Crystal & Space group & Case & experimental value & Theory & Remark & Result \\
\hline
SrCaLi2Sn2 & P-3m1 & - & - & DFT (PBEsol) & - & Debye characteristic temperature from elastic data 268.0 K \\
Nb4InSiC2 & P-6m2 & on the lattice of Nb4InGaC2 & - & DFT (PBEsol) & - & room-temperature resistivity 29.7 micro-ohm cm \\
Cs$_2$LiAlF$_6$ & No. 164 & - & - & optB88-vdW & - & calculated minimum direct energy gap 7.351 eV \\
MgAgZn & No. 107 & same cell size and shape as MgRhZn & - & r2SCAN meta-GGA & - & room-temperature resistivity 4.4 micro-ohm cm \\
1T-VTe$_2$ & No. 164 & - & - & r2SCAN meta-GGA & - & net magnetic moment μ 0.43 μB/atom \\
Rb2Li2ZnCdSe4 & C222 & on the lattice of Rb2Li2MgZnSe4 & - & GW (G0W0@r2SCAN) & - & calculated minimum direct energy gap 3.256 eV \\
h-BN & P63/mmc & at 2 GPa & BN (hexagonal, P63/mmc) at ambient pressure: thermal conductivity = 0.2 W/(cm K) (ceramic, 293 K, hot-pressed), thermal conductivity = 400 W/(m K) (in the basal plane, 298 K, bulk, approximate) & r2SCAN+rVV10 & - & softest optical mode frequency at q = 0 (negative if unstable) 66.38 cm^-1; direction-averaged lattice contribution to the thermal conductivity at room temperature 280.8 W m⁻¹ K⁻¹; phonon thermal conductivity perpendicular to the c-axis at room temperature 414.9 W m⁻¹ K⁻¹; direction-averaged lattice contribution to the thermal conductivity at room temperature with every element isotopically pure 350.3 W m⁻¹ K⁻¹ \\
Zr$_2$MoAu & No. 225 & - & - & r2SCAN meta-GGA & without LO-TO splitting & highest phonon wavenumber at q = 0 (without LO–TO splitting) 189 cm^-1 \\
FeB & No. 63 & +2.4% biaxial strain parallel to (001) & - & DFT (PBEsol) & without LO-TO splitting & highest phonon wavenumber at q = 0 (without LO–TO splitting) 771 cm^-1 \\
BaMgZrSe$_4$ & No. 125 & +0.8% biaxial strain parallel to (001) & - & DSH & - & calculated minimum direct energy gap 4.156 eV \\
MgHf$_3$N$_4$ & No. 221 & - & - & PET-OMAD-S (machine-learned potential) & - & longitudinal sound velocity v$_l$ (polycrystalline) 6.325 km/s; transverse elastic wave velocity in the polycrystal 3.954 km/s; Debye characteristic temperature from elastic data 581.1 K \\
BaSrMgTeO6 & Cm & - & - & r2SCAN meta-GGA & doubtful: the cell is unstable against strain in DFT & K$_0$ 131 GPa \\
KLaTe$_2$ & No. 160 & - & KLaTe2 (R-3m): volume = 38.36 Å³/atom (diffraction) & r2SCAN meta-GGA & - & mean atomic volume 39.8 A^3/atom \\
rhombohedral LaAlO3 & R-3c & - & formation enthalpy = -3588 kJ/mol for La2Al2O6 (298 K) & RPA@r2SCAN & - & heat of formation -3.64 eV atom⁻¹ \\
HgZnS$_2$ & No. 33 & - & - & DFT (PBEsol) & - & mean atomic volume 22.0 A^3/atom \\
Cu$_5$Al$_3$ & No. 65 & - & - & DFT (PBEsol) & - & softest optical mode frequency at q = 0 (negative if unstable) 106.3 cm^-1 \\
stannite Ag$_2$CoSnS$_4$ & - & +0.8% biaxial strain parallel to (100) & - & HISS & - & mean atomic volume 23.0 A^3/atom \\
Li$_2$O & No. 62 & -1% uniaxial deformation along [010] & unstrained Li2O (Fm-3m): volume = 8.18 Å³/atom (diffraction) & DFT (PBEsol) & - & mean atomic volume 7.5 A^3/atom \\
CaO$_2$ & No. 63 & - & - & PET-OMat-S (machine-learned potential) & without LO-TO splitting & highest phonon wavenumber at q = 0 (without LO–TO splitting) 866 cm^-1 \\
In$_5$NP$_4$ & No. 160 & -3% uniaxial deformation along [0001] & - & HISS & - & calculated electronic band gap 0.52 eV \\
Na$_3$OI & No. 221 & - & - & WC & - & heat of formation -1.33 eV atom⁻¹ \\
SrCaMo$_2$O$_8$ & No. 82 & - & - & r2SCAN meta-GGA & - & K$_0$ 79 GPa \\
C54 RuAl$_2$ & - & +0.75% uniaxial deformation along [010] & - & MACE-MPA-0 (machine-learned potential) & - & mean atomic volume 13.9 A^3/atom \\
MgZn$_3$S$_4$ & No. 215 & - & Zn0.75Mg0.25S (alloy, P63mc): band gap = 3.95 eV (film, 300 K, optical transmission) & GW (G0W0@HSE06) & - & calculated minimum direct energy gap 4.142 eV \\
Al$_3$PAs$_2$ & No. 186 & - & - & DFT (PBEsol) & - & C$_{13}$ 39.08 GPa; C$_{33}$ 155.6 GPa; C$_{44}$ 32.44 GPa; ν (Hill average) 0.278; Vickers hardness predicted by an empirical model 6.044 GPa; longitudinal sound velocity v$_l$ (polycrystalline) 6.299 km/s \\
RuIrGe$_2$ & No. 26 & - & - & r2SCAN+rVV10 & - & N(E) within ~0.2 eV of E$_F$ 0.332 states/eV per atom \\
MgHg$_3$S$_4$ & No. 121 & - & - & DFT (PBEsol) & - & electron effective mass m* 0.06 m_e \\
Ba$_2$V$_3$O$_9$ & No. 4 & - & - & MS-PBEl & - & net magnetic moment μ 0.07 μB/atom \\
LiSr$_2$AgO$_4$ & No. 123 & - & - & HSE03+SOC & - & softest optical mode frequency at q = 0 (negative if unstable) 95.25 cm^-1 \\
TiWPt6 & P-6m2 & - & - & r2SCAN meta-GGA & - & mean atomic volume 15.2 A^3/atom \\
InSiS3 & P-31m & - & - & HSE06+D3 & without LO-TO splitting & highest phonon wavenumber at q = 0 (without LO–TO splitting) 606 cm^-1 \\
RbSnSb & No. 156 & - & - & DFT (PBEsol) & without LO-TO splitting & highest phonon wavenumber at q = 0 (without LO–TO splitting) 169 cm^-1 \\